Simulation summary

Within GGA-PBEsol, Ti3PbB in Pm-3m (remark: without LO-TO splitting) is found to have a highest optical phonon frequency at Γ of 666 1/cm.

Cu3PS4 in Pmn2_1 (biaxially strained by +1.6% in the (001) plane) was studied in B3PW91, where its calculated VBM–CBM gap equals 2.6 eV.

rutile GeO2 in P4_2/mnm ((110)-plane biaxial strain: +2%, cell clamped out of plane) was studied in GLLB-SC, where its calculated Eg^dir equals 2.901 eV. When unstrained GeO2 (rutile, P42/mnm) is measured, the band gap is 4.68 eV (10 K, optical absorption).

Within r2SCAN+SOC, SnSi2Ge4C in Pm is found to have an enthalpy of formation of 0.3 eV/atom.

RbK2P in Fm-3m was studied in GGA-PBEsol, where its conduction-band effective mass equals 0.15 m0.

Within r²SCAN, Sb2SSe2 in Pnnm is found to have an atomic volume of 28 Å³/atom.

Sr3BSbO3 in P6_3/mmc was studied in GGA-PBEsol, where its lowest optical-branch frequency at the BZ center (negative for an imaginary mode) equals 59.29 1/cm, its average high-frequency dielectric constant equals 5.291, its average lattice thermal conductivity at 300 K equals 2.692 W/m·K, its lattice contribution to the thermal conductivity normal to the c axis at 300 K equals 2.697 W/m·K, its lattice thermal conductivity parallel to c (300 K) equals 2.681 W/m·K and its directionally averaged lattice thermal conductivity at 300 K without isotope scattering equals 2.725 W/m·K.

Within RPA@r2SCAN, ZnPdCu2 in P4/mmm (remark: doubtful: the cell and its end members may not have kept one structure) is found to have a mixing energy relative to PdCu and ZnCu in the Pm-3m structure of -173.8 meV/atom.